Calculated properties

Compound & Space group & Theory & Volume per atom [Å^3/atom] & experiment \\
\hline
LaNiH3 & Cmcm, orthorhombic & r2SCAN meta-GGA & 11.2 & - \\
ReTeS & F-43m, cubic & r2SCAN+rVV10 & 21.3 & volume 21.11 Å³/atom (296 K, diffraction) \\
PbClF & P-6m2, hexagonal & r2SCAN meta-GGA & 21.5 & PbClF (P4/nmm): volume 20.40 Å³/atom (diffraction) \\
SrRhCuGe2 & I-4m2, tetragonal & DFT (PBEsol) & 18.4 & - \\
Rb3Co2H9 & C2/m, monoclinic & r2SCAN meta-GGA & 13.0 & - \\
CrOs2Be & Fm-3m, cubic & r2SCAN meta-GGA & 12.0 & - \\
K2CaAs2 & Immm, orthorhombic & r2SCAN+rVV10 & 30.3 & - \\
ordered MnAs0.25P0.75 & Pm, monoclinic & r2SCAN meta-GGA & 14.0 & - \\